Simulation summary

Formula	Space group	System	Functional	Remark	Result	experiment
FeCoB	Fmmm	C substituting for B, 25% C	PBE	-	density of electronic states g(E) within roughly 0.4 eV on either side of the Fermi level 0.881 states/eV per atom; spin polarization around the Fermi energy -37.95 %; total spin magnetic moment of the cell 12.01 Bohr magnetons; largest local magnetic moment (spin contribution) 2.075 Bohr magnetons	-
Ba2TiNbO6	P4/mmm	La substituting for Ba, 1 in 6	PBEsol	-	density of electronic states g(E) within roughly 0.4 eV on either side of the Fermi level 0.243 states/eV per atom	-
Ta2NbN3	R32	-	r²SCAN+D3(BJ)-ATM+SOC	-	average volume per atom 10.7 Å3/atom	-
MnP-type VS	-	(001) surface plane, 8.6-Å-thick slab	PBEsol	-	surface energy γ 1.28 J m⁻²	-
Ta4NbC5	C2/m, monoclinic	(100) surface plane, 13.7-Å-thick slab	r²SCAN	doubtful: it includes the strain energy of another functional's geometry	surface energy γ 3.40 J m⁻²	-
CrSBr	Pmmn	-	PBE+rVV10L+U	-	magnetization M 1.00 Bohr magnetons per atom	saturation moment per atom 0.9167 μB (orthorhombic layered van der Waals, single crystal, in a saturating field, magnetization)
PrHg2	P6/mmm, hexagonal	(11-20) surface plane, 5.1-Å-thick slab	r²SCAN	not the ground state	WF 3.59 eV	-
AgTaO3	R-3c, rhombohedral	(11-20) surface plane, 11.0-Å-thick slab	optB86b-vdW	-	electron affinity (EA) 3.91 eV	-
TiSi	Cmmm, orthorhombic	(010) surface plane, 10.3-Å-thick slab	LDA	doubtful: it includes the strain energy of another functional's geometry	surface energy γ 1.52 J m⁻²	-
InGaSe2	R3m, rhombohedral	two-dimensional structure, 4-layer slab	PBE+D3(BJ)	-	mean NN distance 2.571 Å; thickness t measured between outermost atomic centres 29.47 Å; mean interlayer distance 8.119 Å	-
w-BN	-	(10-10) surface plane, 13.2-Å-thick slab	PBEsol	-	IP 6.47 eV	-
FeSe2	Pa-3, cubic	(001) surface plane, 8.6-Å-thick slab	PBE	doubtful	electron affinity (EA) 4.10 eV	-